Calculated properties

Q: What does r2SCAN give for HfO2: polar orthorhombic HfO2 with 1 La, 1 O and 1 Ta added, and 2 Hf removed, in charge state −2, structure be27ce?
A: The energy referenced to the starting point is -0.34 eV.

Q: What does r2SCAN give for PdBi (space group P6_3/mmc)?
A: The D_calc is 11.57 g/cm3, the ΔE vs. competing phases is -47 meV atom⁻¹, the cohesion energy is 3.49 eV/atom and the DOS at E_F is 0.42 per eV per atom.
Experimentally, it has a density of 11.88 g/cm³ (sobolevskite, X-ray density).

Task: estimate the the learned potential PET-MAD, at its own relaxed structure and not DFT's result for Sc4Si3Te5 (space group P-42m).
Answer: V_0 (MLIP-relaxed structure) 22.43 Å^3/atom, MLFF-predicted E_form after MLFF relaxation -0.910 eV/atom and formation energy with respect to competing phases, with relaxations and energies from the same ML interatomic potential 201 meV atom⁻¹

Q: What does r2SCAN give for KNdBe4P4 (space group P-3m1) (remark: 4f moments left out)?
A: The magnetic moment is 0.0 Bohr magnetons per atom.

Task: estimate the PET-MAD (on structures that it relaxed, not DFT) result for the (10-11) facet of LuPtP (space group P-6m2).
Answer: E_a(CH4(g) dissociative adsorption, MLIP//MLIP) 0.89 eV

Task: estimate the r2SCAN result for ThCo2P2 (space group I4/mmm).
Answer: volume 15 Å^3/atom

Q: What does r2SCAN give for Ca3Pt (space group Pnma)?
A: The heat of formation is -0.6 eV/atom.

Task: estimate the r²SCAN+rVV10 result for NiFe2As2Te4 (space group P21/c).
Answer: maximum local moment m_max 0.74 μ_B, saturation magnetization 0.00 T and E(lowest non-FM order) − E(FM) -50 meV per magnetic atom

Task: estimate the PBE perturbation theory with r²SCAN-D4 force constants result for Be-ZIF with F at the 2-position and H at the 4- and 5-positions of the linker.
Answer: static permittivity 2.06

Q: What does r2SCAN give for the (001) surface of TbFe2Si2 (space group I4/mmm)?
A: The surface energy σ is 2.0 J/m².

Q: What does HSE06 give for spinel zinc cobaltite?
A: The theoretical minimum vertical gap between the valence and conduction bands is 4.04 eV.
In the lab, ZnCo2O4 (Fd-3m) shows a band gap of 1.3 eV (film, x-ray photoemission and absorption with optical spectroscopy).

Task: estimate the r²SCAN+rVV10 result for the (001) facet of LiTiBi (space group P4/nmm).
Answer: work function Φ 3.6 eV

Task: estimate the r2SCAN result for B20 rhodium silicide.
Answer: theoretical electronic band gap 0.0 eV

Task: estimate the RPBE harmonic vibrations result for Pt3Sn/Re(0001) (ε = −1%, T = 200 °C).
Answer: metal–adsorbate stretching frequency of CO adsorbed atop 421 cm-1 and C–O stretching mode of atop-bound CO 2050 cm-1

Task: estimate the RPBE result for the Au(111) surface.
Answer: lowest swap energy with the first subsurface layer 0.00 eV, deviation of OH above the scaling line 0.10 eV and electrochemical dissolution potential 1.50 V

Task: estimate the PBE result for the (001) facet of BaIr2Sn2 (space group I4/mmm).
Answer: work function Φ 1.9 eV

Q: What does PBE give for the (001) facet of CsPt2Ge2 (space group I4/mmm)?
A: The surface energy σ is 0.2 J/m².

Task: estimate the r²SCAN+rVV10 result for PbCdTeO6 (space group P-31c).
Answer: D_calc 7.59 g/cm3, ΔE vs. competing phases 17 meV atom⁻¹ and cohesion energy 3.84 eV/atom

Q: What does r2SCAN give for Y2Ta2O7Cl2 (space group C2/m)?
A: The volume is 14 Å^3/atom.

Task: estimate the r²SCAN+rVV10 result for Li2PtBi (space group F-43m).
Answer: volume 17 Å^3/atom

Task: estimate the r²SCAN result for WSe2 (dopant: Nb, doping density: 10^20.6/cm³, growth: 1100 °C at anion share 0.6) (remark: in holes, at the solubility limit).
Answer: log10 of the maximum achievable doping in cm⁻³ 21.08

Q: What does r2SCAN give for SrSm2S2F4 (space group I4/mmm) (remark: 4f moments left out)?
A: The magnetic moment is 0.0 Bohr magnetons per atom.

Task: estimate the PBE result for the (311) surface of LaMg3 (space group Fm-3m).
Answer: work function Φ 3.2 eV

Q: What does HSE06 give for Hg2BeF6 (space group C2/c)?
A: The theoretical electronic band gap is 3.6 eV.